Computed values

PBEsol run on Mn (001) [Fm-3m], 13.8 Å thick layer (remark: doubtful) finished: ⟨d_NN⟩ = 2.409 Å, slab thickness between the outermost nuclei = 11.93 Å, min. internuclear distance = 2.376 Å
PBEsol run on TiNbC2 [P2/m] finished: DOS within ~0.4 eV of E_F = 0.301 states/eV per atom
PBEsol run on Co2HfSi2 [I4/mmm], (100) surface, 7.4 Å film finished: electron work function = 4.7 eV
PBEsol run on AlH3 [R-3c] finished: unit-cell parameter a = 4.314 Å, lattice constant c = 11.76 Å, mass density = 1.577 g/cc, ⟨d_NN⟩ = 1.725 Å, min. internuclear distance = 1.725 Å [measured: a = 4.449, c = 11.804 Å (powder), density 1.477 g/cm³ (α)]
r2SCAN run on Pt3Ni5Si8 [Pm], neutral Si interstitial, 32-atom cell, from the pure elements (remark: doubtful: it includes the strain energy of another functional's geometry) finished: formation energy = 2.1 eV
PBE+D3(BJ) run on VPt3Se8 [P-3m1], freestanding sheet, 2L finished: electron work function = 5.2 eV
rigid-ion Morse (force field) run on Ti2GeO6 [C222] finished: shear modulus (VRH average) = 18.60 GPa, VRH-averaged elastic modulus E = 52.48 GPa, frequency of the highest optical mode at Γ in the computed cell = 1006 cm-1
PBE+D3(BJ) run on PtSeTe [P3m1], freestanding sheet, 2L (remark: doubtful) finished: electron work function = 5.1 eV
SevenNet-l3i5+D3(BJ) (machine-learned potential) run on LiBeP (100) [P4/nmm], 9.0 Å thick layer finished: E_surf = 1.1 J m⁻²
PBE0@PBE run on GeSb2Se4, freestanding sheet (remark: doubtful: the step to a band edge, which was taken from another method's bands, may not hold here) finished: ionization potential = 5.3 eV
PBE run on ZrV2O6H2, neutral missing H atom in a sheet, 33-atom supercell finished: net spin magnetization integrated over the cell = 1 μ_B, highest spin magnetic moment among all atomic sites = 0.863 μ_B
PBE run on YScInN3 [Imm2] finished: ε(0) = 63
PBE run on CsCl-type KI (110), 9.2 Å thick layer finished: CBM depth below vacuum = 2.0 eV [measured: KI (Fm-3m): electron affinity 1.1 eV]
PBE run on InAlPAs [P3m1], Ge substituting for P, 1 in 9 finished: unit-cell parameter a = 4.101 Å, lattice constant c = 6.853 Å, average distance from the dopant site to its 4 nearest neighbors = 2.514 Å, ΔV/V (per-atom volumes) = 0.534 %
RPBE run on Nb2CN (100) [C2/m], 20.0 Å thick layer finished: calculated band gap = 0.0 eV
r²SCAN+D3(BJ) run on Hf3SSe5 [P3m1], neutral S-on-Se antisite (site 3 of 5), 36-atom cell finished: calculated largest gap near E_F = 0.795 eV, calculated HOMO-LUMO energy gap ΔE_HL = 0.795 eV
PBEsol run on GaAlS3 [C2/m] finished: θ_D from the mean sound velocity = 394.4 K
LDA run on PbWS4 (001) [I41/a], 7.8 Å thick layer finished: ionization potential = 6.1 eV
HSE06@PBE run on Cd6Se5Te [P1] finished: calculated largest gap near E_F = 1.081 eV, calculated HOMO-LUMO energy gap ΔE_HL = 1.081 eV
PBE run on SrSnS3 [Pnma], (010) surface, 7.7 Å film finished: calculated band gap = 1.1 eV
PBEsol+D3(BJ) run on ordered InAs0.5Sb0.5 (11-20) [P3m1], 9.0 Å thick layer (remark: doubtful: it includes the strain energy of another functional's geometry) finished: E_surf = 0.6 J m⁻²
optB86b-vdW run on ordered W0.5Mo0.5 (010) [Cmmm], 8.9 Å thick layer finished: electron work function = 5.0 eV
PBE run on Ga2ScN3 [P63mc], C substituting for N (next to 3 Ga and 1 Sc), 1 in 24 finished: unit-cell parameter a = 3.329 Å, lattice constant c = 15.97 Å, average distance from the dopant site to its 4 nearest neighbors = 2.071 Å, ΔV/V (per-atom volumes) = 0.456 %
LDA run on Fe2Ni (0001) [P-3m1], 12.1 Å thick layer finished: electron work function = 3.9 eV